First-principles data

At the LDA level, neutral C_i in IrMg6 in Cmcm (supercell of 42 atoms, under iridium-rich conditions) (remark: doubtful: it includes the strain energy of another functional's geometry) shows a formation energy of 1.29 eV.
According to PET-OMat-S (machine-learned potential), ordered LiMg0.5Zn0.5N in R3m has a formation energy of -0.51 eV per atom.
According to PET-OMat-S (machine-learned potential), Ti substituting for In (site 3 of 3) in In3N2P in Cmc21 (1 in 12) has a substitution energy of -1.88 eV.
At the LDA level, Hf6NbC7 in R-3m shows a density of states within about 0.4 eV of the Fermi level of 0.203 states/eV per atom.
According to r2SCAN, neutral V_As in a sheet of AsSeCl (36-site supercell) (remark: doubtful) has a work function of 5.79 eV.
At the N12 level, a (001) film of Au6Cu5In (about 13 Å thick ({110} on the underlying cubic axes), with Ni for the outermost Au) shows a density of states within about 0.2 eV of the Fermi level of 0.445 states/eV per atom.
At the r2SCAN level, B2 FeCo in Pm-3m shows a net spin moment of the cell of 76.98 μB and a largest spin moment on one atom of 3.096 μB. As measured, it has an ordered moment of 2.9 μB (for Fe, ordered alloy, neutron diffraction and magnetometer).
According to r2SCAN, Ga6InP2As5 in Cm has a calculated widest gap near the Fermi level of 1.097 eV and a calculated gap between filled and empty levels of 1.097 eV.
According to mBEEF, Ta in Im-3m has a density of states within about 0.4 eV of the Fermi level of 1.327 states/eV per atom.
At the EAM (force field) level, the (010) surface of TaCo6Al5 in Cmmm (18.3 Å film) shows a surface energy of 1.17 J/m².
At the r2SCAN level, the (100) Ni2PtRu surface in I-4m2 (7.3 Å slab) shows a work function of 5.17 eV.
According to r2SCAN, Pt3Fe in P6_3/mmc has a formation energy of -0.25 eV per atom. In experiments on Pt3Fe (Pm-3m), the formation enthalpy is -82.6 kJ/mol (give or take 0.024).
According to r2SCAN, Ca2Au3InAl4 in P-4m2 has a density of states within about 0.4 eV of the Fermi level of 0.395 states/eV per atom.
According to LDA, a thin film exposing the (100) face of InScSr (ca. 7 Å thick, in the ordered crystal's own setting, outermost In sites occupied by Mg) has a work function of 3.13 eV.
At the HSE06 level, W5Nb2Al in Pm shows a calculated band gap of 0.00 eV.
At the PBEsol+DMFT level, a neutral Al-on-Ni antisite in FeCoNiAl in F-43m (32-atom cell) shows a largest lasting moment of a d shell in the paramagnet of 2.465 μB and a largest instantaneous moment of a d shell of 2.688 μB.
According to PBEsol, neutral Sr_Ca (next to 2 Ba and 6 Sr) in Ca3Sr2Ba2 in R-3m (28-atom host supercell, chemical potentials taken from the elemental phases) has a formation energy of -0.04 eV.
According to r2SCAN, the (110) In5NiPd4 surface in P4/mmm (9.1 Å slab) has a work function of 4.52 eV.
According to optPBE-vdW, As_Te in ordered AgInSe1.5Te0.5 in C2 (1 in every 4 substituted) has a substitution energy of 1.03 eV.
According to r2SCAN, the (001) NiIr surface in I4_1/amd (9.3 Å slab) has a density of states within about 0.2 eV of the Fermi level of 1.470 states/eV per atom.
According to r2SCAN, Zr_Ti in W2Ti in Fd-3m (1 in every 8 substituted) has a density of states within about 0.4 eV of the Fermi level of 0.468 states/eV per atom.
According to r2SCAN, the (010) surface of Pt5PdGe2Si in Amm2 (5.7 Å film) has a work function of 5.12 eV.
According to optB88-vdW, the (110) surface of HfZr2Cu in P4/mmm (4.4 Å film) has a work function of 4.04 eV.
According to HISS, a two-dimensional structure of TlCaTeI has a calculated widest gap near the Fermi level of 3.163 eV and a calculated gap between filled and empty levels of 3.163 eV.
At the PET-MAD-S 1.6 (machine-learned potential) level, a neutral C vacancy (site 4 of 4) in Nb2MoAlC2 in P3m1 (48-atom cell, from the pure elements) shows a formation energy of 0.50 eV.
According to LDA, ordered Cd0.2Zn0.8Se0.2S0.6Te0.2 in C2 has a hole mass (harmonic mean over directions) of 0.491 m_e.
At the PET-OMat-S (machine-learned potential) level, the (100) RuSmGe surface in P4/nmm (4.3 Å slab) shows a surface energy of 1.28 J/m².
At the PBEsol+SOC level, Co2Si3 in P-3m1 shows a density of states within about 0.2 eV of the Fermi level of 0.313 states/eV per atom.
At the r2SCAN level, CdMgBaPAs in Cmc2_1 shows a volume of 25.4 Å³ per atom.
According to revTPSS, hexagonal delafossite CuYO2 has a calculated widest gap near the Fermi level of 2.736 eV and a calculated gap between filled and empty levels of 2.736 eV. In experiments on CuYO2 (phase not stated), the optical gap is 3.5 eV.
At the PBEsol level, IrCuS2 in P2_1/m shows a bulk modulus of 124 GPa.
According to r2SCAN, neutral Co_Zr (next to 12 Co and 4 Zr) in ZnCo8Zr3 in Cm (36-site supercell) has a mean outward shift of the defect site's first shell of neighbours of -0.060 Å and a largest shift of a host atom of 0.242 Å.